Simulation summary

## Sc$_{4}$FeBi (C2/c), (001) surface plane, 7.7 Å film
mBEEF results
density of states within about 0.2 eV of the Fermi energy: 0.992 states/eV per atom

## Rh$_{4}$CoNi$_{5}$ (C2/m)
DFT (PBEsol) results
longitudinal acoustic velocity (polycrystalline average): 6.061 km s⁻¹
polycrystalline shear wave velocity: 3.267 km s⁻¹
Debye temperature derived from elastic moduli: 477.2 K

## hcp Ni (P63/mmc)
MACE-MPA-0 (machine-learned potential) results
average volume per atom: 10.9 A^3/atom
measured: Ni (Fm-3m): volume = 10.94 Å³/atom (293 K, diffraction)

## WRh3 (P63/mmc), (10-11) surface, 6.4 Å film
HSE06 hybrid DFT results
calculated E$_{g}$: 0.00 eV